First-principles data

| compound | space group | case | method | result | experimental value |
|---|---|---|---|---|---|
| 4H diamond (carbon) | No. 194 | - | MEAM (force field) | elastic constant C44 220.3 GPa; Poisson's ratio (Hill average) 0.225; Vickers hardness (empirical estimate) 45.12 GPa; longitudinal speed of sound in a polycrystal 15.42 km/s; transverse speed of sound in a polycrystal 9.182 km/s; elastic Debye temperature 1701 K | C (Fd-3m): Poisson's ratio 0.069 (isotropic average of measured elastic constants); C (cubic, Fd-3m): transverse speed of sound 12.31 km/s (298 K, quasi-isotropic); C (diamond): Debye temperature 2230 K (calorimetric, from low-temperature T^3 law); C (diamond, Fd-3m): Vickers hardness 10000 kgf/mm², longitudinal speed of sound 18000 m/s (average value) |
| Co4NiGe10 | No. 139 | - | SevenNet-l3i5 (machine-learned potential) | elastic constant C44 24.66 GPa; Poisson's ratio (Hill average) 0.414; longitudinal speed of sound in a polycrystal 4.354 km/s; transverse speed of sound in a polycrystal 1.667 km/s; elastic Debye temperature 229.1 K | - |
| WMoO6 | No. 123 | - | PET-OMAD-S (machine-learned potential) | elastic constant C44 64.14 GPa; Poisson's ratio (Hill average) 0.275; longitudinal speed of sound in a polycrystal 8.239 km/s; transverse speed of sound in a polycrystal 4.591 km/s; elastic Debye temperature 636.0 K | - |
| HgZnS2 | No. 186 | - | Stillinger-Weber (force field) | elastic constant C44 23.24 GPa; Poisson's ratio (Hill average) 0.353; longitudinal speed of sound in a polycrystal 4.501 km/s; transverse speed of sound in a polycrystal 2.144 km/s; elastic Debye temperature 255.0 K | - |
| Ga2TeSe | P-6m2 | - | PBEsol+D3 | elastic constant C44 13.16 GPa | - |
| Mg3Zn4O7 | No. 160 | R3m order with 29% unlike pairs | SevenNet-l3i5 (machine-learned potential) | elastic constant C44 36.03 GPa; Poisson's ratio (Hill average) 0.348; longitudinal speed of sound in a polycrystal 6.483 km/s; transverse speed of sound in a polycrystal 3.133 km/s; elastic Debye temperature 453.7 K | - |
| CaCu2PbSe4 | No. 82 | - | MACE-MPA-0 (machine-learned potential) | elastic constant C44 8.69 GPa | - |
| Al4N2AsSb | No. 111 | - | PET-OMAD-S (machine-learned potential) | elastic constant C44 33.17 GPa; Poisson's ratio (Hill average) 0.360; longitudinal speed of sound in a polycrystal 5.840 km/s; transverse speed of sound in a polycrystal 2.728 km/s; elastic Debye temperature 359.0 K | - |
| anti-Ruddlesden-Popper Sr4P2O | - | - | SevenNet-0 (machine-learned potential) | elastic constant C44 26.96 GPa; Poisson's ratio (Hill average) 0.278; longitudinal speed of sound in a polycrystal 4.743 km/s; transverse speed of sound in a polycrystal 2.631 km/s; elastic Debye temperature 291.8 K | - |
| Ca2ZrTiO6 | No. 99 | - | PBEsol | elastic constant C44 32.34 GPa; Poisson's ratio (Hill average) 0.322; longitudinal speed of sound in a polycrystal 6.582 km/s; transverse speed of sound in a polycrystal 3.370 km/s; elastic Debye temperature 480.2 K | - |
| Nb4CdAlC2 | No. 187 | - | MACE-MPA-0 (machine-learned potential) | elastic constant C44 71.09 GPa | - |
| K2Ca2AsBi | P4mm | on the lattice of K2Ca2AsSb | MACE-MPA-0 (machine-learned potential) | elastic constant C44 9.62 GPa; Poisson's ratio (Hill average) 0.293; longitudinal speed of sound in a polycrystal 3.561 km/s; transverse speed of sound in a polycrystal 1.928 km/s; elastic Debye temperature 194.8 K | - |
| AuInO2 | No. 166 | - | MACE-MPA-0 (machine-learned potential) | elastic constant C44 27.90 GPa; Poisson's ratio (Hill average) 0.345; longitudinal speed of sound in a polycrystal 4.142 km/s; transverse speed of sound in a polycrystal 2.016 km/s; elastic Debye temperature 270.1 K | - |
| Ga2PSb | No. 115 | - | SevenNet-0 (machine-learned potential) | elastic constant C44 21.47 GPa; Poisson's ratio (Hill average) 0.338; Vickers hardness (empirical estimate) 2.954 GPa; longitudinal speed of sound in a polycrystal 4.035 km/s; transverse speed of sound in a polycrystal 1.998 km/s; elastic Debye temperature 229.1 K | - |
| Fe2CoNi | P3m1 | - | EAM (force field) | elastic constant C44 39.10 GPa; Poisson's ratio (Hill average) 0.362; longitudinal speed of sound in a polycrystal 4.806 km/s; transverse speed of sound in a polycrystal 2.232 km/s; elastic Debye temperature 333.1 K | - |
| Hg5S3Se2 | No. 119 | - | Stillinger-Weber (force field) | elastic constant C44 26.30 GPa; Poisson's ratio (Hill average) 0.341; longitudinal speed of sound in a polycrystal 3.367 km/s; transverse speed of sound in a polycrystal 1.655 km/s; elastic Debye temperature 186.1 K | - |